Simulation summary

We ran GGA-PBEsol on La2FeAlO6 in R-3 (+0.5% biaxial strain in the (0001) plane) (remark: doubtful) and found that its largest spin moment on one atom is 0.880 μB.
We ran DFT-LDA on GeSi4C5 in No. 160 (+3% biaxial strain in the (0001) plane) and found that its electron effective mass is 0.32 m_e.
When ScNi6C2Te2 in No. 6 (-1.2% biaxial strain in the (100) plane) is calculated with MACE-MPA-0 (machine-learned potential), the volume is 14.4 Å³/atom.
We ran PW91 on a sheet of ZnSc2S4 (remark: doubtful) and found that its work function is 6.67 eV.
We ran r²SCAN on a sheet of MoWS2Te2 (remark: doubtful) and found that its electron affinity is 4.78 eV.
When Ba2ZrTiO6 in No. 99 (-1.2% biaxial strain in the (001) plane) is calculated with GGA-PBE (remark: doubtful), the hole mass (harmonic mean over directions) is 1.259 m_e.
As measured, HfO2 (P21/c) has a volume of 11.53 Å³/atom (diffraction). We ran GGA-PBEsol on monoclinic HfO2 in No. 14 and found that its volume is 11.4 Å³/atom.
We ran r²SCAN on V2CO in R-3m and found that its density of states within about 0.2 eV of the Fermi level is 0.475 states/eV per atom and its mean Fermi velocity is 4.298 10⁵ m/s.
When Fe3In2 in No. 166 is calculated with GGA-PBEsol, the volume is 15.2 Å³/atom.
When γ-Li2BeSiO4 (-1.5% biaxial strain in the (001) plane, other dimensions held) is calculated with GGA-PBEsol, the hole mass (harmonic mean over directions) is 2.086 m_e, the energy relative to the unstrained cell is 3.530 meV/atom and the mean in-plane stress, positive in tension is -3.655 GPa.
When Hg3ZnSe2TeS in Pm (+2% biaxial strain in the (001) plane) is calculated with Stillinger-Weber (force field), the volume is 27.7 Å³/atom.
When Mg5Pb in R32 is calculated with MACE-MPA-0 (machine-learned potential), the formation energy is -0.01 eV/atom.
When CsSr2AsI2 in P-6m2 is calculated with HSE06@PBE, the theoretical smallest direct gap is 1.275 eV.
When Sr2InTaO6 in No. 12 is calculated with GGA-PBE, the density is 6.808 g/cm³, the mean distance to the nearest neighbour is 2.123 Å, the lattice constant a is 10.01 Å, the lattice constant b is 5.804 Å, the lattice constant c is 5.832 Å and the β of the conventional cell is 125.3 °.
When HfTi3O8 in No. 65 (+1.5% biaxial strain in the (010) plane) is calculated with GFN1-xTB (tight binding), the hole mass (harmonic mean over directions) is 0.795 m_e, the energy relative to the unstrained cell is 4.741 meV/atom and the mean in-plane stress, positive in tension is 5.067 GPa.
We ran rigid-ion Morse (force field) on ScZnAlO4 in R3m (+1% biaxial strain in the (0001) plane) and found that its energy relative to the unstrained cell is 1.950 meV/atom and its mean in-plane stress, positive in tension is 2.870 GPa.
When CdHgZn2S4 in No. 156 (+1% biaxial strain in the (0001) plane) is calculated with PBEsol+D3(BJ), the volume is 22.1 Å³/atom.
Experiment gives unstrained Rb2KInF6 (Fm-3m) a volume of 18.78 Å³/atom (298 K, diffraction). When elpasolite Rb2KInF6 (+3.6% biaxial strain in the (001) plane) is calculated with GGA-PBEsol, the volume is 20.1 Å³/atom.
In experiments on AgCl (halite type, Fm-3m), the density is 5.55 g/cm³ (X-ray density). When AgCl in No. 186 is calculated with GGA-PBEsol, the density is 4.679 g/cm³, the mean distance to the nearest neighbour is 2.542 Å, the lattice constant a is 4.196 Å, the lattice constant c is 6.672 Å and the shortest distance from Ag to another atom is 2.542 Å.
When CrNbS4 in Cmmm (-2% uniaxial strain along [001]) is calculated with GGA-PBEsol, the volume is 18.1 Å³/atom.
We ran DFT-LDA on Ru5Ir in P-6m2 (+0.8% uniaxial strain along [1-100]) (remark: doubtful: the k-mesh, or the interpolation on it, may be too coarse) and found that its density of states within about 0.2 eV of the Fermi level is 0.804 states/eV per atom.
We ran SevenNet-l3i5 (machine-learned potential) on ZrTiN2 in No. 123 (-0.5% biaxial strain in the (110) plane) and found that its energy relative to the unstrained cell is 1.030 meV/atom and its mean in-plane stress, positive in tension is -3.009 GPa.
When Cd2Sn2S3Se in Cm (at 4 GPa) is calculated with GGA-PBEsol, the lattice constant a is 12.75 Å, the lattice constant b is 3.955 Å, the lattice constant c is 6.839 Å, the density is 6.242 g/cm³, the mean distance to the nearest neighbour is 2.706 Å and the shortest distance from Cd to its first shell of neighbours is 2.628 Å.
When MgPt in P213 (-1.5% biaxial strain in the (001) plane, other dimensions held) is calculated with SevenNet-l3i5 (machine-learned potential), the energy relative to the unstrained cell is 5.801 meV/atom and the mean in-plane stress, positive in tension is -3.861 GPa.